DFT results

orthorhombic Ni$_3$FeMn$_2$ [#65] by DFT (PBE) (remark: doubtful: it includes the strain energy of another functional's geometry) => formation energy 0.10 eV per atom
WMo3N4 [Fmm2] by DFT (r2SCAN) => formation energy -0.44 eV per atom
hexagonal ordered In$_{0.5}$Al$_{0.5}$N [#187] by PET-OMAD-S (machine-learned potential) => formation energy -0.41 eV per atom
Sr2ZrNbO6 [P4/mmm] by MACE-MPA-0 (machine-learned potential) => formation energy -3.11 eV per atom
Zr4Al2CN [P-31m] by DFT (PBE) (remark: doubtful: it includes the strain energy of another functional's geometry) => formation energy -0.93 eV per atom
Ge2Al2Se5 [P-3m1] by PET-OMAD-S (machine-learned potential) (remark: doubtful: it includes the strain energy of another functional's geometry) => formation energy -0.51 eV per atom
rhombohedral AlPtTa$_3$Nb$_3$ [#146] by DFT (PBEsol) => formation energy -0.31 eV per atom
monoclinic ordered Rb$_{0.5}$Na$_{0.5}$Au$_3$S$_2$ [#8] by PBEsol+D3(BJ) (remark: doubtful: it includes the strain energy of another functional's geometry) => formation energy -0.14 eV per atom
HfZr2TiO8 [Pmm2] by DFT (LDA) => formation energy -3.74 eV per atom
hexagonal Ac$_3$Ge [#194] by LAK (remark: doubtful: it includes the strain energy of another functional's geometry) => formation energy -0.09 eV per atom
rhombohedral ordered Ga$_{0.5}$In$_{0.5}$N [#166] by PET-OMAD-S+D3(BJ) (machine-learned potential) => formation energy -0.08 eV per atom
In3GaSe4 [I-42m] by DFT (PBE) => formation energy -0.47 eV per atom
trigonal NbSi$_3$C$_4$ [#156] by optB88-vdW => formation energy -0.06 eV per atom
orthorhombic ordered GaP$_{0.25}$As$_{0.75}$ [#25] by MACE-MPA-0+D3(BJ) (machine-learned potential) => formation energy -0.34 eV per atom
trigonal In$_3$N$_2$P [#156] by optB86b-vdW (remark: doubtful: it includes the strain energy of another functional's geometry) => formation energy 0.05 eV per atom
spinel magnesium indate by PW91 => formation energy -1.96 eV per atom
monoclinic ordered W$_{0.75}$Mo$_{0.25}$STe [#6] by DFT (PBE) (remark: doubtful: it includes the strain energy of another functional's geometry) => formation energy -0.38 eV per atom
tetragonal strontium titanium oxide by DFT (LDA) => formation energy -3.60 eV per atom; vs expt.: SrTiO3 (Pm-3m): formation enthalpy -1672.4 kJ/mol (298 K)
tetragonal ordered Sc$_{0.6}$Ga$_{0.4}$N [#139] by DFT (PBE) => formation energy -1.11 eV per atom
rhombohedral In$_4$NPAs$_2$ [#160] by DFT (PBEsol) => formation energy 0.00 eV per atom
WReSe2Te2 [P-6m2] by r2SCAN+rVV10 (remark: doubtful: it includes the strain energy of another functional's geometry) => formation energy -0.10 eV per atom
trigonal GeSn$_2$C$_3$ [#156] by r2SCAN+rVV10 (remark: doubtful: it includes the strain energy of another functional's geometry) => formation energy 1.14 eV per atom
orthorhombic ordered Cd$_{0.5}$Mg$_{0.25}$Zn$_{0.25}$Se [#17] by DFT (PBEsol) => formation energy -0.74 eV per atom
rhombohedral Al$_2$NaAs$_2$ [#166] by rev-vdW-DF2 => formation energy -0.28 eV per atom
rhombohedral ScY$_3$O$_6$ [#146] by SevenNet-l3i5 (machine-learned potential) => formation energy -3.50 eV per atom
hexagonal Y$_3$NTe$_3$ [#189] by DFT (r2SCAN) (remark: doubtful: it includes the strain energy of another functional's geometry) => formation energy -1.65 eV per atom
orthorhombic iron(III) vanadate [#71] by vdW-DF-C09 => formation energy -2.13 eV per atom; vs expt.: FeVO4 (P-1): formation enthalpy -277.72 kcal/mol (298 K)
rhombohedral PtMg [#166] by r2SCAN+rVV10 (remark: doubtful: it includes the strain energy of another functional's geometry) => formation energy -0.59 eV per atom; vs expt.: PtMg (P213): formation enthalpy -157 kJ/mol, or -0.816 eV per atom (give or take 0.022, at 298 K, by solution calorimetry)
cubic ordered KIn$_{0.5}$Ga$_{0.5}$Cl$_3$ [#225] by SevenNet-0 (machine-learned potential) => formation energy -1.44 eV per atom
B2 MgPd by DFT (PBEsol) => formation energy -0.70 eV per atom
TaWO4 [I-4m2] by DFT (PBEsol) => formation energy -2.27 eV per atom
tetragonal BiTaK$_2$O$_6$ [#123] by DFT (PBEsol) => formation energy -1.95 eV per atom